Simulation summary

- HfSiC₂ [P6₃mc]: PBEsol (remark: doubtful: two programs disagree under PBEsol) Tr(κL)/3 at 300 K 30.70 W m⁻¹ K⁻¹, in-plane (⊥ c) lattice thermal conductivity at 300 K 36.82 W m⁻¹ K⁻¹, lattice thermal conductivity in the c direction at 300 K 18.44 W m⁻¹ K⁻¹, mean κ_lat of the monoisotopic crystal at T = 300 K 31.47 W m⁻¹ K⁻¹
- GeSi5 [I-4m2], at 1 GPa: PET-OMat-S (machine-learned potential) Tr(κL)/3 at 300 K 61.09 W m⁻¹ K⁻¹, in-plane (⊥ c) lattice thermal conductivity at 300 K 68.42 W m⁻¹ K⁻¹, lattice thermal conductivity in the c direction at 300 K 46.42 W m⁻¹ K⁻¹, mean κ_lat of the monoisotopic crystal at T = 300 K 67.48 W m⁻¹ K⁻¹
- HfZrO₄ [I4̄m2]: PET-MAD-S 1.6 (machine-learned potential) Tr(κL)/3 at 300 K 10.22 W m⁻¹ K⁻¹, in-plane (⊥ c) lattice thermal conductivity at 300 K 12.79 W m⁻¹ K⁻¹, lattice thermal conductivity in the c direction at 300 K 5.072 W m⁻¹ K⁻¹, mean κ_lat of the monoisotopic crystal at T = 300 K 10.27 W m⁻¹ K⁻¹
- Al2PAs [Pmc21], +0.5% uniaxial strain along [100]: PET-OMat-S (machine-learned potential) Tr(κL)/3 at 300 K 39.00 W m⁻¹ K⁻¹, mean κ_lat of the monoisotopic crystal at T = 300 K 39.00 W m⁻¹ K⁻¹
- LaSI [R3̄m]: PET-OMAD-S+D3(BJ) (machine-learned potential) Tr(κL)/3 at 300 K 0.857 W m⁻¹ K⁻¹, in-plane (⊥ c) lattice thermal conductivity at 300 K 0.918 W m⁻¹ K⁻¹, lattice thermal conductivity in the c direction at 300 K 0.734 W m⁻¹ K⁻¹, mean κ_lat of the monoisotopic crystal at T = 300 K 0.859 W m⁻¹ K⁻¹
- GaAl2N3 [I-4m2], +0.8% uniaxial strain along [100]: PET-OMat-S (machine-learned potential) Tr(κL)/3 at 300 K 107.4 W m⁻¹ K⁻¹, in-plane (⊥ c) lattice thermal conductivity at 300 K 126.1 W m⁻¹ K⁻¹, mean κ_lat of the monoisotopic crystal at T = 300 K 112.2 W m⁻¹ K⁻¹
- Ga₂BN₂P [Imm2]: PET-OMat-S (machine-learned potential) Tr(κL)/3 at 300 K 59.65 W m⁻¹ K⁻¹, mean κ_lat of the monoisotopic crystal at T = 300 K 63.42 W m⁻¹ K⁻¹
- GaB3N4 [P-43m]: r2SCAN Tr(κL)/3 at 300 K 85.90 W m⁻¹ K⁻¹, mean κ_lat of the monoisotopic crystal at T = 300 K 94.06 W m⁻¹ K⁻¹
- MgZnO₂ [P4̄m2], pressure: 4.5 GPa: r2SCAN Tr(κL)/3 at 300 K 48.42 W m⁻¹ K⁻¹, in-plane (⊥ c) lattice thermal conductivity at 300 K 52.70 W m⁻¹ K⁻¹, lattice thermal conductivity in the c direction at 300 K 39.86 W m⁻¹ K⁻¹, mean κ_lat of the monoisotopic crystal at T = 300 K 53.42 W m⁻¹ K⁻¹
- InAl₂PAs₂ [P3m1], uniaxial [0001] strain of +1%: PET-MAD-S 1.6 (machine-learned potential) Tr(κL)/3 at 300 K 22.30 W m⁻¹ K⁻¹, in-plane (⊥ c) lattice thermal conductivity at 300 K 26.36 W m⁻¹ K⁻¹, lattice thermal conductivity in the c direction at 300 K 14.18 W m⁻¹ K⁻¹, mean κ_lat of the monoisotopic crystal at T = 300 K 22.32 W m⁻¹ K⁻¹
- CaMg2Sb2 [P-3m1]: PBEsol Tr(κL)/3 at 300 K 5.226 W m⁻¹ K⁻¹, in-plane (⊥ c) lattice thermal conductivity at 300 K 5.183 W m⁻¹ K⁻¹, lattice thermal conductivity in the c direction at 300 K 5.312 W m⁻¹ K⁻¹, mean κ_lat of the monoisotopic crystal at T = 300 K 5.284 W m⁻¹ K⁻¹ [experiment: thermal conductivity = 4.55 W/(m K) (polycrystal, 295 K, laser flash)]
- In₂S₃ [I4₁md]: PET-OMat-S (machine-learned potential) Tr(κL)/3 at 300 K 1.593 W m⁻¹ K⁻¹, in-plane (⊥ c) lattice thermal conductivity at 300 K 1.582 W m⁻¹ K⁻¹, lattice thermal conductivity in the c direction at 300 K 1.615 W m⁻¹ K⁻¹, mean κ_lat of the monoisotopic crystal at T = 300 K 1.595 W m⁻¹ K⁻¹